First-principles data

Within HSE06 hybrid DFT, Zr2Pd4ZnAl (space group P-3m1, No. 164) is found to have an electronic density of states near the Fermi level (within about 0.2 eV) of 0.541 states/eV per atom. Within HSE06 hybrid DFT, LaVO4 (space group P21/c, No. 14) is found to have a theoretical largest gap near EF of 5.157 eV and a theoretical E_LUMO − E_HOMO of 5.157 eV. Experimentally, LaVO4 (P21/c) has a band gap of 3.5 eV (monoclinic monazite, powder). Within r2SCAN meta-GGA, Al at the Pt position (Al_Pt) (site 2 of 4) in Pt9Zn2Sn (space group P4/mmm, No. 123) (on 1 of 18 sublattice sites) is found to have a lattice constant a of 3.923 Å, a c-axis lattice parameter of 11.88 Å, an average bond length at the dopant site (12 nearest neighbors) of 2.751 Å and a per-atom volume change ΔV/V0 of -0.349 %. Within mBEEF, a neutral Mo-on-Ti antisite in TiMoSn (space group I4/mmm) (30-atom cell) is found to have an electronic density of states near the Fermi level (within about 0.4 eV) of 0.790 states/eV per atom. Within EV93, Pt5Al (space group Cmmm, No. 65) is found to have an electronic density of states near the Fermi level (within about 0.4 eV) of 0.723 states/eV per atom. Within HSE06 hybrid DFT, a neutral vacant Mo site (Va_Mo) in TiMoAl4 (space group I-4m2, No. 119) (48-atom supercell, referenced to the pure elements) (remark: doubtful: it includes the strain energy of another functional's geometry) is found to have a formation enthalpy of 0.31 eV. The (100) surface of CaRh2Al2 (space group P4/mbm) (7.4 Å film) was studied in WC, where its E_vac − EF equals 4.12 eV. Within HSEsol, the (010) surface of BaSrCrO4 (space group P21/m) (11.5 Å film) is found to have an EA of 1.83 eV. The (110) face of RuCoGa2 (space group Fm-3m, No. 225) (10.3 Å thick film) was studied in r2SCAN+rVV10, where its E_vac − EF equals 4.86 eV. Within MACE-MPA-0 (machine-learned potential), the (110) face of CrNi5Zn4 (space group P4/mmm, No. 123) (5.5 Å thick film) is found to have an E_surf of 1.66 J/m^2. The (100) face of PdPb2 (space group I4/mcm, No. 140) (13.8 Å thick film) was studied in rev-vdW-DF2, where its electronic density of states near the Fermi level (within about 0.2 eV) equals 0.536 states/eV per atom. Within HSE06 hybrid DFT, the (010) face of ZrTiTe3 (space group P21/m, No. 11) (3.8 Å thick film) is found to have a theoretical minimum vertical band gap of 0.509 eV. A neutral vacant K site (Va_K) in KTlCl2 (space group R-3m, No. 166) (28-atom supercell, referenced to the pure elements) was studied in r2SCAN+rVV10, where its formation enthalpy equals 4.99 eV. Within DFT (PBEsol), O substituting for F (6-fold site) in Cs2NaAuF6 (space group I4/mmm) (1 in 18) is found to have a total magnetization of the cell of 1 μB and a largest local spin magnetic moment μ_spin of 0.590 μB. Within HSE06 hybrid DFT, the (110) face of Mn2FePdNi2 (space group P4mm, No. 99) (5.8 Å thick film) is found to have a largest local spin magnetic moment μ_spin of 4.399 μB. The (100) face of HgZn2S3 (space group Imm2, No. 44) (7.8 Å thick film) was studied in MACE-MPA-0 (machine-learned potential), where its E_surf equals 0.29 J/m^2.